We ran LDA on hexagonal V2MoS4Se2 (space group P-6m2, No. 187) and found that its density of states N(E) averaged over approximately EF ± 0.2 eV is 0.544 states/eV per atom, its spin polarization around the Fermi energy is -31.18 % and its highest spin magnetic moment among all atomic sites is 0.633 μ_B.
We ran r2SCAN+SOC on tetragonal La2Ir3CuGa4 (space group P-4m2, No. 115) and found that its density of states N(E) averaged over approximately EF ± 0.2 eV is 0.675 states/eV per atom.
We ran GGA-PBEsol on Ni5SnP (space group P4/mmm) and found that its density of states N(E) averaged over approximately EF ± 0.2 eV is 0.592 states/eV per atom, its isotropic shear modulus μ (Hill approximation) is 68.75 GPa, its VRH Young's modulus is 185.0 GPa, its elastic constant C11 is 285.2 GPa, its elastic constant C12 is 161.1 GPa and its elastic constant C13 is 152.9 GPa.
We ran rMS-RPBEl on BaTiH4 (space group R-3m) and found that its density of states N(E) averaged over approximately EF ± 0.2 eV is 0.450 states/eV per atom.
We ran r²SCAN on tetragonal Mn5CoZn4 (space group P4/mmm, No. 123) and found that its density of states N(E) averaged over approximately EF ± 0.2 eV is 0.423 states/eV per atom, its spin polarization around the Fermi energy is -25.61 %, its isotropic shear modulus μ (Hill approximation) is 58.35 GPa, its VRH Young's modulus is 147.1 GPa, its elastic constant C11 is 146.0 GPa and its elastic constant C12 is 76.81 GPa.
When tetragonal RuNi2Pt2Pd (space group P4/mmm, No. 123) (biaxially strained by +2% in the (001) plane, cell otherwise fixed) is calculated with SCAN+rVV10 (remark: doubtful), the density of states N(E) averaged over approximately EF ± 0.2 eV is 1.049 states/eV per atom, the spin polarization around the Fermi energy is -48.38 % and the highest spin magnetic moment among all atomic sites is 0.969 μ_B.
When hexagonal ZnAuSb (space group P63mc, No. 186) (biaxial ε∥ = -1.5%, (0001) plane) is calculated with r²SCAN, the density of states N(E) averaged over approximately EF ± 0.2 eV is 0.377 states/eV per atom.
When Mo2Hf2C3 (space group R3m) is calculated with r²SCAN, the density of states N(E) averaged over approximately EF ± 0.2 eV is 0.437 states/eV per atom.
We ran r²SCAN on tetragonal V2Ta5 (space group I4/mmm, No. 139) and found that its density of states N(E) averaged over approximately EF ± 0.2 eV is 1.364 states/eV per atom.
We ran GGA-PBEsol on cubic CsKUBr6 (space group F-43m, No. 216) (biaxial ε∥ = +0.5%, (111) plane) (remark: doubtful) and found that its density of states N(E) averaged over approximately EF ± 0.2 eV is 1.110 states/eV per atom and its spin polarization around the Fermi energy is 100 %.
When Al5Sc3 (space group Cmmm) (on the lattice of Mg5Sc3) is calculated with r²SCAN, the density of states N(E) averaged over approximately EF ± 0.2 eV is 0.617 states/eV per atom.
We ran GGA-PBEsol on antiperovskite tetracobalt nitride (uniaxial [001] strain of -1%) and found that its density of states N(E) averaged over approximately EF ± 0.2 eV is 1.342 states/eV per atom, its spin polarization around the Fermi energy is -78.27 %, its highest spin magnetic moment among all atomic sites is 1.896 μ_B, its MCA energy (positive for easy-axis anisotropy) is 0.005 meV/atom, its uniaxial magnetocrystalline anisotropy constant Ku (positive for easy axis) is 0.084 MJ/m³ and its orbital moment of the most magnetic element is 0.064 μ_B. Measurements on Co4N (Pm-3m) find an ordered moment of 1.48 μB (film, for Co, 300 K, XMCD).